(11-20) Cu2NiCo4 surface (R3m), 6.1 Å film / PBEsol / net magnetic moment 1.10 μB/atom
Mn2TaGe (Fm-3m) / PBEsol / net magnetic moment 0.23 μB/atom
(100) PuOBr surface (P4/nmm), 10.1 Å film / r²SCAN / net magnetic moment 1.67 μB/atom
(11-20) NiCsBr3 surface (P6_3/mmc), 14.8 Å film / HSE06 / net magnetic moment 0.40 μB/atom
Ca2Cr3O8 (C2/m), (110) surface, 5.1 Å film / PBEsol+SOC / net magnetic moment 0.46 μB/atom
MnCr2, slab cut parallel to the (0001) plane, about 12 Å thick ({111} on the underlying cubic axes), with W for the outermost Cr / PBEsol / net magnetic moment 0.18 μB/atom
(001) NiPt2 surface (I4/mmm), 5.5 Å film / r²SCAN / net magnetic moment 0.68 μB/atom
(11-20) Fe2LaSi surface (R-3m), 6.1 Å film / r²SCAN / net magnetic moment 1.18 μB/atom
Ni2Co7Ir (C2/m) / LDA / net magnetic moment 1.21 μB/atom
(111) Al3U surface (Pm-3m), 9.7 Å film / LDA (remark: not the ground state) / net magnetic moment 0.46 μB/atom
Ni2Nd2Mg (P4/mbm) / HSE06 / net magnetic moment 1.28 μB/atom
Eu2ZnIn3 (Cm) / HSE06 / net magnetic moment 2.35 μB/atom
CoPtCuAl5, (110) film, about 8 Å thick, with Ni for the outermost Al / HSE06 / net magnetic moment 0.30 μB/atom
GaAlTi3 (Cm) / r²SCAN / net magnetic moment 0.25 μB/atom
PtFe8 (I4/mmm) / HSE06 / net magnetic moment 2.57 μB/atom
NiPdFeCo (P2/m) / PBEsol / net magnetic moment 1.39 μB/atom; vs experiment: Fe0.25Co0.25Ni0.25Pd0.25 (alloy, Fm-3m): saturation moment per atom 1.478 μB (magnetization isotherm at 50 K)
AuNi7PdAgSr2 (P-6m2) / WC / net magnetic moment 0.27 μB/atom
ZnNi2Co (I4/mmm) / HSE12 / net magnetic moment 0.77 μB/atom
(10-10) FeMnSi surface (P-62m), 16.4 Å film / PBEsol / net magnetic moment 1.41 μB/atom
(100) FeMnYGe2 surface (I-4m2), 5.8 Å film / r²SCAN / net magnetic moment 1.16 μB/atom
sanguite (KCuCl3) (P21/c), (010) surface, 13.7 Å film / PBEsol+D3(BJ) (remark: not the ground state) / net magnetic moment 0.00 μB/atom
(10-10) Ni2Ca surface (P6_3/mmc), 4.3 Å film / r²SCAN / net magnetic moment 0.38 μB/atom
(010) VNb2Se4 surface (C2/m), 3.4 Å film / LDA (remark: not the ground state) / net magnetic moment 0.39 μB/atom
TaFeAs (P-62m) / PBEsol / net magnetic moment 0.16 μB/atom
Pt3VS3Se5 (Cm), freestanding sheet, 2 layers / r²SCAN / net magnetic moment 0.08 μB/atom
(110) AlCo2Si surface (Fm-3m), 5.9 Å film / HSE06 / net magnetic moment 0.45 μB/atom
(101) In2Co surface (I4/mcm), 6.3 Å film / PBEsol (remark: doubtful: the cells may differ in a second way, such as a distortion that only some of them made, so their differences needn't come from the stated change) / net magnetic moment 0.04 μB/atom
(10-11) Ni3Ir2 surface (R-3m), 9.1 Å film / r²SCAN (remark: doubtful: two programs disagree under PBEsol) / net magnetic moment 0.69 μB/atom
(111) NpCs2Br6 surface (Fm-3m), 19.0 Å film / PBEsol / net magnetic moment 0.33 μB/atom
WMoP2O8F2 (P-1) / r²SCAN / net magnetic moment 0.07 μB/atom
Ti4RhAg, (110) film, about 8 Å thick, with Au for the outermost Rh / r²SCAN / net magnetic moment 0.34 μB/atom
OsO2Cl2 (I4/mmm) / rVV10 / net magnetic moment 0.06 μB/atom